Simulation summary

* CuInO$_3$Sr$_2$Te (P4/nmm): HISS+SOC calculated smallest direct gap 1.367 eV, hole mass (harmonic mean over directions) 0.436 m_e
* Al$_3$As$_2$Sb (I$\bar{4}$m2), +2.25% biaxial strain parallel to (110), zero out-of-plane strain: HSE06 calculated smallest direct gap 1.647 eV
* PbHgS2 (P-3m1): sX-LDA calculated smallest direct gap 1.000 eV
* HfTeH2 (R3m): PBEsol0 calculated smallest direct gap 1.847 eV
* AlAuLiY (F$\bar{4}$3m): HSE06 calculated smallest direct gap 1.396 eV, hole mass (harmonic mean over directions) 0.281 m_e
* AsBrO (P4/nmm): DD-RSH-CAM calculated smallest direct gap 2.762 eV
* Cs$_4$HgP$_2$ (R$\bar{3}$m): PBE0 calculated smallest direct gap 2.319 eV
* ordered AuGe$_{0.5}$Si$_{0.5}$S$_2$ (Fmm2): HISS+SOC calculated smallest direct gap 2.126 eV
* LiOTl (R$\bar{3}$m): HSE06+D3 calculated smallest direct gap 2.457 eV
* herzenbergite (tin(II) sulfide), (001) in-plane biaxial strain of +3%: HSE06 calculated smallest direct gap 1.817 eV, energy relative to the unstrained cell 4.944 meV/atom, mean in-plane stress, positive in tension 1.006 GPa [expt.: unstrained SnS (alpha-SnS, orthorhombic Pnma): smallest direct gap 1.3 eV (single crystal, 300 K, spectroscopic ellipsometry)]
* AgLi2PS4 (I-42m), +6.75% shear strain between [100] and [001]: M06-2X calculated smallest direct gap 6.173 eV
* Al2NP (P3m1), at 2.5 GPa: r2SCANh calculated smallest direct gap 0.497 eV